Computed values

When BiAs3Se2Te4 (Imm2, #44) is calculated with PBEsol, the atomic volume is 26.1 Å3/atom.

When Ge2Y2Te5 (P-3m1, #164) is calculated with HSE06@PBE, the theoretical energy gap is 1.31 eV.

We ran r2SCAN on PbGe3Se4 (Pm, #6) and found that its theoretical min. direct gap is 1.118 eV.

When RuNi (P4/mmm, #123) (constrained to the RuIr lattice) is calculated with PBEsol, the lowest zone-centre optic mode frequency (negative when imaginary) is 128.5 cm^-1.

When La2CoO4 (Cmce, #64) (optimized starting from the Cmca phase) is calculated with PBEsol (remark: doubtful), the average DOS within approximately ±0.4 eV of the Fermi level is 0.300 states/eV per atom and the spin polarisation in the vicinity of the Fermi level is -52.54 %.

When Ta2NbSbO10 (Pmm2, #25) is calculated with PBEsol, the atomic volume is 12.4 Å3/atom.

When corundum-type titanium(III) oxide (uniaxial strain ∥ [11-20]: -1%) is calculated with PBE, the theoretical energy gap is 0.00 eV. As measured, unstrained Ti2O3 (R-3c) has a band gap of 0.1 eV.

We ran HSE06 on tin dioxide (P42/nmc, #137) and found that its theoretical min. direct gap is 2.348 eV. Measurements on SnO2 (P42/mnm) find a band gap of 3.5 eV (n-type electrode).

We ran PBE+SOC on HfZrW2Mo2 (Imm2, #44) (+2.25% isotropic strain within the (001) plane) and found that its average DOS within approximately ±0.2 eV of the Fermi level is 0.513 states/eV per atom.

We ran PBE on ScNbTe2 (P-3m1, #164) and found that its theoretical energy gap is 0.00 eV.

We ran mBJ on Cd2Zn3S5 (R3m, #160) (-1% isotropic strain within the (11-20) plane) and found that its effective mass of electrons is 0.27 m0.

When PZT 50/50 (Fm-3m, #225) is calculated with TASK, the theoretical energy gap is 3.27 eV.

When In5PAs4 (R3m, #160) (+1.12% [11-20]/[1-100] shear strain) is calculated with PBE+D4, the strain-induced change in total energy is 0.286 meV atom⁻¹ and the shear component of the stress tensor is 0.317 GPa.

When Ni2Pt (Immm) is calculated with PBEsol, the total magnetic moment per atom is 0.56 μB per atom.

We ran PBE+U on fresnoite-type Na2VP2O8 and found that its total magnetic moment per atom is 0.08 μB per atom.

When TiAlN2 (P-4m2, #115) is calculated with PBEsol, the average DOS within approximately ±0.2 eV of the Fermi level is 0.555 states/eV per atom and the mean Fermi velocity ⟨v_F⟩ is 3.109 10⁵ m/s.

We ran MACE-MPA-0 (machine-learned potential) on aluminum phosphate (P21, #4) and found that its atomic volume is 16.4 Å3/atom. In the lab, AlPO4 (P3121) shows a volume of 12.89 Å³/atom (diffraction).

When Al3P2As (P3m1, #156) (+1.5% isotropic strain within the (10-10) plane) is calculated with LDA, the theoretical energy gap is 1.08 eV.

When Bi5SbSe4Te5 (Cm, #8) (+2.4% isotropic strain within the (001) plane) is calculated with r2SCAN+D4, the theoretical min. direct gap is 0.190 eV.

We ran PBE on LuFeAl2O6 (R32, #155) (remark: not the ground state; doubtful) and found that its theoretical energy gap is 0.86 eV.

When BaCaNb2O6 (P4/mmm, #123) is calculated with PBE (remark: doubtful: it includes the strain energy of another functional's geometry), the enthalpy of formation is -2.78 eV atom⁻¹.

When a sheet of BiSbTe3 is calculated with HSE06, the electron affinity (EA) is 4.36 eV.

We ran MACE-MPA-0 (machine-learned potential) on LuAlSe3 (C2/m, #12) and found that its atomic volume is 24.2 Å3/atom.

When Ge2Si (Fm-3m) (on the lattice of Pt2Si) is calculated with SevenNet-l3i5 (machine-learned potential) (remark: without LO-TO splitting), the highest-frequency Γ mode without LO–TO splitting is 273 cm^-1.